Simulation summary

wurtzite zinc monosulfide | BLYP | elastic constant C33: 123 GPa | elastic constant C44: 27.5 GPa | elastic constant C66: 31.7 GPa [lab value: C33 = 140 GPa (single crystal, ultrasonic), C44 = 28.6 GPa, C66 = 32.4 GPa]
chalcopyrite cadmium germanium diarsenide (space group I-42d) | RPBE | elastic constant C33: 65.2 GPa | elastic constant C44: 34.8 GPa | elastic constant C66: 32.5 GPa [lab value: C33 = 83.4 GPa (chalcopyrite, single crystal, 290 K, ultrasonic wave velocity), C44 = 43.2 GPa (single crystal), C66 = 40.8 GPa (tetragonal, single crystal, 298 K)]
caesium manganese bromide (space group P63/mmc) | GGA-PBE | elastic constant C33: 33.4 GPa | elastic constant C44: 2.1 GPa | elastic constant C66: 6.2 GPa [lab value: C33 = 39.3 GPa (single crystal, 298 K, ultrasonic phase comparison), C44 = 2.9 GPa (single crystal, 298 K, ultrasonic phase comparison)]
zircon-type thulium(III) phosphate | revTPSS | elastic constant C33: 379 GPa | elastic constant C44: 81.3 GPa | elastic constant C66: 19.9 GPa [lab value: C44 = 67 GPa (zircon, earlier measurement), C66 = 16 GPa (zircon, earlier measurement)]